At the DFT-r2SCAN level, the (110) surface of BaAg2SiSe2Te2 [Fmm2] (7.3 Å film) shows a computed band gap of 1.8 eV.

At the vdW-DF-cx level, γ-TiAl [P4/mmm] shows a density of states within about 0.4 eV of the Fermi level of 0.915 states/eV per atom.

At the PET-OMat-S (machine-learned potential) level, Zr replacing Cu (ZrCu) in chalcopyrite BCuS$_2$ (1/10 substitution) shows a substitution energy of 1.9 eV.

At the HISS level, the (110) surface of KNaPdSe2 [Cmc21] (7.1 Å film) (remark: doubtful: it includes the strain energy of another functional's geometry) shows a surface energy of 0.8 J/m².

At the DFT-PBEsol level, cesium lead iodide dibromide [Cmc2$_1$] shows a formation energy of -1.3 eV per atom.

At the vdW-DF3-opt1 level, a (010) slab of BeSeTe$_3$Zn$_3$ [Cm] (d$_{slab}$ = 4.1 Å) shows an ionization potential of 5.9 eV.

At the r2SCAN+SOC level, a (001) slab of Ba$_3$CaMg [Cmcm] (d$_{slab}$ = 9.3 Å) shows a density of states within about 0.2 eV of the Fermi level of 1.537 states/eV per atom.

At the DFT-HSE06 level, a (100) slab of IrSi$_3$Th [I4mm] (d$_{slab}$ = 6.4 Å) shows a work function of 4.2 eV.

According to DFT (LDA), a (110) slab of AgAl$_3$Co$_2$ [P4/mmm] (d$_{slab}$ = 10.0 Å) has a work function of 5.0 eV.

According to DFT-PBEsol, Cl$_4$CrLi$_2$ [C2/c] (remark: not the ground state) has a largest spin moment on one atom of 3.485 μB.

According to DFT-PBEsol, a (100) slab of GeSbV [P4/nmm] (d$_{slab}$ = 5.4 Å) has a density of states within about 0.2 eV of the Fermi level of 0.827 states/eV per atom, a spin polarisation near the Fermi level of -0.67 % and a largest spin moment on one atom of 1.333 μB.

According to DFT-PBEsol, a neutral Pd vacancy in CaMg11Pd [C2/m] (52-atom cell, from the pure elements) has a formation energy of 2.3 eV.

At the SevenNet-0 (machine-learned potential) level, the (100) surface of Sr2ScO3F [P4/nmm] (8.0 Å film) shows a surface energy of 0.7 J/m².

According to r2SCAN+rVV10, the neutral S self-interstitial (S$_\text{i}$) in S$_7$SeTa$_3$W [Cm] (periodic cell with 36 atoms) has a largest shift of a host atom of 0.655 Å.

According to DFT-PBEsol, Si replacing As (SiAs) in B1 indium arsenide (1/16 substitution) has a density of states within about 0.4 eV of the Fermi level of 0.543 states/eV per atom.

According to DFT-r2SCAN, Al$_2$Po$_4$Sr [I422] has a volume of 36 Å³ per atom.

At the r2SCAN+rVV10 level, Ru replacing Ge (RuGe) in germanium disulfide [P4$_2$/nmc] (1/8 substitution) shows a computed gap between filled and empty levels of 0.000 eV.

At the GW (G0W0 from HSE06) level, Cd replacing Zn (CdZn) in chalcopyrite zinc tin arsenide (1/8 substitution) shows a computed widest gap near the Fermi level of 0.599 eV and a computed gap between filled and empty levels of 0.599 eV. In experiments on undoped ZnSnAs2 (I-42d), the band gap is 0.7 eV (polycrystal, thermal gap from Arrhenius slope of high-temperature conductivity).

According to HSE06+D3(BJ), Ir replacing Se (IrSe) (site 3 of 3) in zirconium triselenide [P2$_1$/m] (1/24 substitution) has a substitution energy of 4.3 eV.

According to DFT-r2SCAN, a neutral vacant Cr site (Va$_\text{Cr}$) (site 1 of 2) in Cr$_2$MoO$_6$V [R3] (pure-element reservoirs, 40-atom supercell) (remark: doubtful: it includes the strain energy of another functional's geometry) has a formation energy of 1.7 eV.

At the DFT-r2SCAN level, a (11-20) slab of CTi$_2$V [P6$_3$/mmc] (d$_{slab}$ = 4.4 Å) shows a surface energy of 2.4 J/m².

At the HSEsol level, a (101) slab of Sn$_2$V [I4/mcm] (d$_{slab}$ = 4.1 Å) shows a computed band gap of 0.0 eV.

At the DFT-PBEsol level, Cu$_2$P$_2$U [P-3m1] shows a spin polarisation near the Fermi level of 99.05 % and a largest spin moment on one atom of 1.716 μB. As measured, it has an ordered moment of 2 μB (for U).

At the AM05 level, Ru3IrNiAl5 [P4mm] shows a density of states within about 0.4 eV of the Fermi level of 0.509 states/eV per atom.